First-principles data

ordered In0.75Ga0.25N (No. 215)
functional: DFT (PBEsol)
atomic volume: 14 Å³ per atom

HfTiO4 (Pmmm)
functional: DFT (PBEsol)
remark: doubtful
CBM effective mass: 0.94 m_e

MoSn2 (P6222)
functional: DFT (r2SCAN)
atomic volume: 19 Å³ per atom

ordered CoGe0.5Si0.5 (No. 31), on the lattice of Pt2GeSi
functional: DFT (r2SCAN)
theoretical VBM–CBM gap: 0.0 eV

zinc-blende GaN (F-43m)
functional: HSEsol
theoretical minimum direct band gap: 2.746 eV
measured: band gap 3.3 eV (zincblende, direct)

t-HfO2
functional: DFT (r2SCAN)
atomic volume: 11 Å³ per atom
measured: HfO2 (P21/c): volume 11.53 Å³/atom (diffraction)

Cu (Fm-3m)
functional: r2SCAN+rVV10
atomic volume: 11 Å³ per atom
measured: volume 11.81 Å³/atom (diffraction)

Sc2InN3 (P-3m1)
functional: SevenNet-0 (machine-learned potential)
ΔE_f: -1.2 eV per atom

ordered In0.5Ga0.5Sb (No. 156), -1.5% uniaxial strain along [0001]
functional: PET-OMAD-S+D3(BJ) (machine-learned potential)
strain energy: 1.550 meV atom⁻¹
uniaxial normal stress (compression negative): -1.132 GPa

Mo2W (No. 164), -0.5% biaxial strain in the (0001) plane
functional: PET-MAD-S 1.6 (machine-learned potential)
remark: without LO-TO splitting
ω_max(Γ): 200 cm⁻¹

HfZrSn2Se8 (C2), -1% biaxial strain in the (010) plane
functional: HSE06@PBE
remark: doubtful: the step to a band edge, which was taken from another method's bands, may not hold here
theoretical minimum direct band gap: 1.722 eV

chalcopyrite-type SnZnSb2
functional: r2SCANh
theoretical minimum direct band gap: 0.598 eV
measured: band gap 0.4 eV (chalcopyrite)

ordered Hg0.5Zn0.5S (No. 186)
functional: DFT (PBE)
Debye temperature derived from elastic moduli: 225.1 K

ordered AlP0.5As0.5 (No. 160), +2.25% biaxial strain in the (11-20) plane, other dimensions held
functional: DFT (PBEsol)
lowest optical phonon frequency at Γ (imaginary shown as negative): 90.64 cm⁻¹

ordered Ge0.5Si0.5O2 (No. 65), +1% biaxial strain in the (001) plane
functional: DFT (PBEsol)
a: 6.122 Å
lattice parameter b: 6.190 Å
unit-cell parameter c: 2.770 Å
mass per unit volume: 5.212 g/cm^3
mean nearest-neighbour distance: 1.815 Å
smallest first-neighbour distance of silicon: 1.797 Å

HfZr2TiO8 (P-4m2)
functional: DFT (PBEsol)
theoretical VBM–CBM gap: 2.3 eV

ordered Ta0.5Nb0.5Bi (No. 44)
functional: DFT (PBEsol)
mass per unit volume: 12.85 g/cm^3
mean nearest-neighbour distance: 2.850 Å
a: 3.772 Å
lattice parameter b: 3.832 Å
unit-cell parameter c: 12.37 Å
mean distance d_avg of the 6 nearest atoms from the Bi site: 2.856 Å

Pb2TeS (R-3m), +3% biaxial strain in the (0001) plane
functional: DFT (PBEsol)
strain energy: 11.26 meV atom⁻¹
mean in-plane stress σ_∥ (positive = tensile): 2.014 GPa

AlCl3 (No. 12), at 2 GPa
functional: DFT (r2SCAN)
direction-averaged hole mass m_h (harmonic mean): 1.363 m_e

fcc Ag
functional: DFT (PBE)
mean Fermi velocity ⟨v_F⟩: 13.91 10⁵ m/s
Voigt–Reuss–Hill shear modulus: 27.94 GPa
VRH-averaged elastic modulus E: 76.09 GPa
C11: 111.7 GPa
C12: 81.56 GPa
C44: 42.23 GPa
measured: shear modulus 30.3 GPa (fcc), Young's modulus 76 GPa (fcc), C11 120 GPa (fcc, single crystal, 298 K), C12 93 GPa (single crystal, 300 K), C44 45.5 GPa (single crystal, 298 K)

α-Sn, +0.75% biaxial strain in the (001) plane
functional: GFN1-xTB (tight binding)
atomic volume: 35 Å³ per atom
measured: unstrained Sn (Fd-3m): volume 34.19 Å³/atom (diffraction)

AuAgSr2P2 (No. 187)
functional: DFT (PBE)
mass per unit volume: 6.310 g/cm^3
mean nearest-neighbour distance: 2.799 Å
a: 4.405 Å
unit-cell parameter c: 8.489 Å
mean distance d_avg of the 3 nearest atoms from the P site: 2.543 Å

ordered Sn0.5Si0.5O2 (No. 150)
functional: DFT (LDA)
direction-averaged hole mass m_h (harmonic mean): 1.403 m_e

InGaAl2As3Sb (P21), at 4.5 GPa
functional: DFT (PBEsol)
theoretical VBM–CBM gap: 0.8 eV

wurtzite MgO (No. 186), +1.5% biaxial strain in the (11-20) plane
functional: DFT (PBEsol)
theoretical VBM–CBM gap: 3.3 eV
measured: unstrained MgO (Fm-3m): band gap 7.8 eV (direct)

FeCaSi2O6 (No. 15), +1% biaxial strain in the (100) plane
functional: DFT (PBEsol)
distance from O to its farthest first-shell neighbor: 1.695 Å
out-of-plane strain normal to (100): -0.732 %

cubic Laves phase Al2Sr
functional: DFT (PBEsol)
mass per unit volume: 3.408 g/cm^3
mean nearest-neighbour distance: 3.067 Å
a: 8.203 Å
mean distance d_avg of the 16 nearest atoms from the Sr site: 3.438 Å
measured: a = 8.325 Å; Al2Sr (orthorhombic, Imma): density 3.12 g/cm³

Ta3HfC4 (No. 221)
functional: DFT (PBE)
speed of sound (longitudinal, polycrystalline): 6.604 km s⁻¹
v_t (polycrystal): 4.019 km s⁻¹
Debye temperature derived from elastic moduli: 585.4 K

Fe2LaSrO6 (No. 123), +2% uniaxial strain along [001]
functional: DFT (PBEsol)
average Poisson strain: -0.526 %

AgMo (No. 65), -1.2% uniaxial strain along [100]
functional: DFT (PBE)
density of states N(E) averaged over approximately E_F ± 0.2 eV: 0.693 states/eV per atom
mean Fermi velocity ⟨v_F⟩: 5.639 10⁵ m/s
strain energy: 0.235 meV atom⁻¹
uniaxial normal stress (compression negative): -0.476 GPa

Hg4TeSeS2 (Fmm2), on the lattice of In4TeSeS2
functional: DFT (PBEsol)
mean nearest-neighbour distance: 2.664 Å
average distance from the Hg site to the atoms in its nearest-neighbour shell: 3.110 Å

SiTiN2F2 (No. 65)
functional: SevenNet-l3i5 (machine-learned potential)
remark: doubtful: it includes the strain energy of another functional's geometry
ΔE_f: -1.7 eV per atom